DFT results

1T-PtSe2, -1.5% (0001) biaxial strain / PBE+D3(BJ) / density of states N(E) averaged over approximately EF ± 0.2 eV 0.243 states/eV per atom / E(ε) − E(0) 5.415 meV atom⁻¹ / half-trace of the in-plane stress tensor (compression negative) -2.933 GPa
bcc Sb / MS2 / density of states N(E) averaged over approximately EF ± 0.2 eV 0.583 states/eV per atom / average vF 15.20 10⁵ m/s / E − E(R-3m) 149.6 meV atom⁻¹
Cd2AsCl (R-3m) / r²SCAN / density of states N(E) averaged over approximately EF ± 0.2 eV 0.165 states/eV per atom / average vF 5.157 10⁵ m/s
Au2In (P63/mmc) / GGA-PBEsol / density of states N(E) averaged over approximately EF ± 0.2 eV 0.251 states/eV per atom
Pd2Si (I4/mmm) / PW91 / density of states N(E) averaged over approximately EF ± 0.2 eV 0.422 states/eV per atom / average vF 7.134 10⁵ m/s / Drude plasma energy ħω_p averaged over directions 6.772 eV / unscreened plasma energy in the basal plane 5.934 eV / ωp ∥ c 8.195 eV / direction-averaged ρλ 10.19 10⁻¹⁶ Ω m²; vs observed: Pd2Si (P-62m): plasma energy 2.8 eV (Drude fit to optical constants)
TiWCu2 (P4mm) / r²SCAN / density of states N(E) averaged over approximately EF ± 0.2 eV 1.076 states/eV per atom / average vF 2.297 10⁵ m/s
ordered Ta0.5Nb0.5N (P-6m2) / rev-vdW-DF2 (remark: doubtful) / density of states N(E) averaged over approximately EF ± 0.2 eV 0.069 states/eV per atom
TaMoS2Se2 (P3m1) / vdW-DF-cx / density of states N(E) averaged over approximately EF ± 0.2 eV 0.442 states/eV per atom
InAl6 (C2/m) / revPBE+D3(BJ) (remark: doubtful: the k-mesh, or the interpolation on it, may be too coarse) / density of states N(E) averaged over approximately EF ± 0.2 eV 0.394 states/eV per atom
SiC (Fmmm) / r²SCAN / density of states N(E) averaged over approximately EF ± 0.2 eV 0.315 states/eV per atom
HfTa2TiSi4 (R3m) / r²SCAN / density of states N(E) averaged over approximately EF ± 0.2 eV 0.518 states/eV per atom
L10 NiZn (P4/mmm), under uniaxial strain of -0.5% in the [110] direction / GGA-PBEsol / density of states N(E) averaged over approximately EF ± 0.2 eV 0.319 states/eV per atom